DFT results

Within PBEsol, KLaO6Ti2 [P4/mmm] (Amm2 symmetry before relaxation) is found to have a lattice constant a of 3.887 Å, a lattice constant c of 7.804 Å, a density of 5.208 g/cm³, a mean distance to the nearest neighbour of 2.092 Å and a shortest distance from Ti to another atom of 1.903 Å.
Within SevenNet-l3i5 (machine-learned potential), ReNi2Si [Fm-3m] is found to have a volume of 12.3 Å³/atom.
Within PBE, β-BiPd (biaxially strained by +1% in the (001) plane) is found to have a lattice constant a of 9.013 Å, a lattice constant b of 7.394 Å, a lattice constant c of 10.64 Å, a density of 11.81 g/cm³, a mean distance to the nearest neighbour of 2.898 Å and a shortest distance from Pd to its first shell of neighbours of 2.875 Å. Experiment gives BiPd (Cmc21) a = 8.707, b = 7.203, c = 10.662 Å (diffraction, on the paper's own axes). Experiment gives unstrained BiPd (sobolevskite, P63/mmc) a density of 11.88 g/cm³ (X-ray density).
Within PBE, AsGaNSb [R3m] is found to have a volume of 21.7 Å³/atom.
MnSiY [P4/nmm] was studied in PBE, where its volume equals 18.4 Å³/atom.
BiPPb2S6 [C2/m] was studied in rSCAN (remark: doubtful: it includes the strain energy of another functional's geometry), where its formation energy equals -0.20 eV/atom.
Within rev-vdW-DF2, AlBN2 [C2/m] (P = 4.5 GPa) is found to have a longest distance from N to its first shell of neighbours of 1.545 Å and a change in volume of -11.00 %.
O2Si [P1] (ε_biax = -3.6% in the (001) plane, all other strains zero) was studied in PBE (remark: doubtful), where its hole mass (harmonic mean over directions) equals 4.537 m_e.
A two-dimensional crystal of O2W was studied in HSE06@PBE, where its computed smallest direct gap equals 2.700 eV.
Within MACE-MPA-0 (machine-learned potential), ordered AgSbS1.5Te1.5 [Cm] is found to have a formation energy of -0.04 eV/atom.
Within LDA (VWN), BrMoTe4 [P-1] (P = 2 GPa) is found to have a computed smallest direct gap of 0.692 eV.
Within PBE+U, K2MnO6Sn2 [C2221] is found to have a lattice constant a of 6.830 Å, a lattice constant b of 10.91 Å and a lattice constant c of 11.61 Å.
AlBiO3 [R32] (fixed InAlO3 cell) was studied in LDA, where its computed smallest direct gap equals 1.068 eV.
Within PBE, WCu [R-3m] is found to have a formation energy of 0.43 eV/atom.
Within PBEsol, β′-AgMg is found to have a volume of 17.7 Å³/atom. In the lab, it shows a volume of 17.64 Å³/atom (diffraction).
Al5IrRh4 [P4/m] was studied in PET-OMat-S (machine-learned potential), where its volume equals 13.5 Å³/atom.
Cu2AuAl [Fm-3m] (at 2.5 GPa) was studied in PBE, where its density of states within about 0.2 eV of the Fermi level equals 0.264 states/eV per atom and its mean Fermi velocity equals 12.35 10⁵ m/s.
CrN2W [P-3m1] (uniaxially strained by -1% along [0001]) was studied in PBE (remark: doubtful), where its density of states within about 0.2 eV of the Fermi level equals 0.647 states/eV per atom, its mean Fermi velocity equals 4.544 10⁵ m/s, its energy relative to the unstrained cell equals 2.061 meV/atom and its uniaxial stress, positive in tension equals -6.970 GPa.
Within SevenNet-0 (machine-learned potential), ordered Mg0.4Zn0.6S0.8Se0.2 [R3m] is found to have a formation energy of -1.00 eV/atom.
Within PBE, CaF2 [Pmc21] (applied [100]–[010] shear of +1.12%) is found to have a lowest optical phonon at the zone centre (negative if imaginary) of 92.54 cm⁻¹ and a mean electronic relative permittivity of 2.240. Experiment gives unstrained CaF2 (Fm-3m) an electronic permittivity of 2.05.
NaCl-type NdTe was studied in LDA, where its density of states within about 0.2 eV of the Fermi level equals 2.946 states/eV per atom, its mean Fermi velocity equals 0.741 10⁵ m/s, its spin polarisation near the Fermi level equals 93.42 % and its largest spin moment on one atom equals 3.873 μB. Measurements on it find an ordered moment of 1.1 μB (cubic, for Nd, 4.2 K).
Within PET-OMat-S (machine-learned potential), Ni3PSn2Cl [R3m] (-1% uniaxial strain along [11-20]) is found to have an energy relative to the unstrained cell of 0.362 meV/atom and a uniaxial stress, positive in tension of -0.710 GPa.
Within PBE, CuTi [P4/mmm] is found to have a density of 6.297 g/cm³, a mean distance to the nearest neighbour of 2.672 Å, a lattice constant a of 3.070 Å, a lattice constant c of 3.117 Å and a shortest distance from Cu to another atom of 2.672 Å. Measurements on it find a = 3.14, c = 2.856 Å (δ, L1_0). Measurements on CuTi (amorphous) find a density of 6.25 g/cm³.
Within rVV10, NbO5W [I4mm] (P = 6 GPa) is found to have a computed band gap of 0.00 eV.